In experiments on GaS (P63/mmc), the volume is 21.57 Å³/atom (diffraction). According to PET-MAD-S 1.6+D3(BJ) (machine-learned potential), GaS (gallium sulfide) [P-6m2] has a mean atomic volume of 21.3 Å³ per atom.
According to PBE, Al3GaAs4 (aluminum gallium arsenide) [P-43m] has an E_f of -0.45 eV per atom.
At the HSE06@PBE level, the (11-20) facet of LaYO3 (lanthanum yttrium oxide) [P3m1] (3.8 Å film) shows an E_vac − E_VBM of 5.61 eV.
At the PBEsol level, a neutral Sc-on-Cd antisite in NaScHgCd [P4mm] (32-atom cell, from the pure elements) shows an energy of formation of 0.78 eV.
According to PBEsol, the (100) facet of Hf4TiC5 (hafnium titanium carbide) [C2/m] (4.6 Å film) has a mean density of states in a window of roughly ±0.2 eV centred on EF of 0.808 states/eV per atom.
According to PBE0@PBE, the (11-20) surface of K4ZnAs2 [R-3m] (5.7 Å film) has an E_vac − E_VBM of 2.91 eV.
At the PBEsol level, a neutral vacant chlorine site (Va_Cl) in Cs2PdCl4 (cesium palladium chloride) [P4/mmm] (28-atom cell) shows a calculated largest energy gap near the Fermi level of 1.593 eV and a calculated energy gap between occupied and unoccupied states of 0.636 eV.
According to PBE+D3(BJ), a sheet of BiSbTe3 [R3m] (2 layers) (remark: doubtful) has an E_vac − E_VBM of 4.76 eV.
According to r2SCAN, a chlorine substitutional on carbon (Cl_C) in Ta3Nb3C2B4 [P-3m1] (1 in 6) (remark: doubtful) has a substitutional energy of 0.81 eV.
According to r2SCAN, the (010) facet of LaCu2InO4 (lanthanum copper indium oxide) [C2/m] (3.6 Å film) has an E_vac − E_VBM of 4.95 eV.
At the HSEsol level, a sheet of Mo3Te2Se4 shows an E_vac − E_VBM of 5.52 eV.
According to r2SCAN, Mn substituting for Fe in epsilon-FeSi [P213] (12.5% Mn) (remark: doubtful: the moment doesn't fit the electron count, so bands are partly filled on this k-mesh) has a calculated energy gap between occupied and unoccupied states of 0.000 eV.
At the PBEsol level, the (100) surface of TaPO5 [P4/nmm] (6.5 Å film) shows an E_vac − E_CBM of 5.10 eV.
In experiments on undoped K2PdCl4 (P4/mmm), the optical gap is 1.83 eV (single crystal, 8 K, optical absorption). At the optB86b-vdW level, a neutral vacant chlorine site (Va_Cl) in K2PdCl4 (potassium palladium chloride) [P4/mmm] (28-atom cell) shows a calculated largest energy gap near the Fermi level of 1.594 eV and a calculated energy gap between occupied and unoccupied states of 0.424 eV.
According to PBEsol, a neutral vacant lanthanum site (Va_La) in intermetallic La4Mg3Zn [Im-3m] (32-atom cell) has a mean density of states in a window of roughly ±0.4 eV centred on EF of 1.007 states/eV per atom.
According to PBEsol, La2YNbO7 (lanthanum yttrium niobium oxide) [Ama2] (remark: doubtful: it includes the strain energy of another functional's geometry) has a mixing enthalpy with respect to Cmcm La3NbO7 and Cmcm Y3NbO7 of -13.89 meV atom⁻¹.